Computed values

Crystal  Symmetry  Case  Theory  V/N [Å^3/atom]  experiment
RuB2  C2/m  -  DFT-r2SCAN  9  RuB2 (Pmmn): volume 8.97 Å³/atom (diffraction)
HeSc7As7  R3  NM calculation  DFT-r2SCAN  20  -
Sr3MgBe5As6  P31m  -  r2SCANh  20  -
NiHfW3O12  R-3  -  DFT-HSE06  19  -
VSiO4  Cmcm  -  r2SCAN+U  11  -
Na4Al3Ge3HO12  P-43n  -  DFT-r2SCAN  15  -
RbSrLa(PO4)2  P64  -  DFT-PBEsol  15  -
Cd2ZnBeTe4  I-42m  -  HSE06+D3  29  -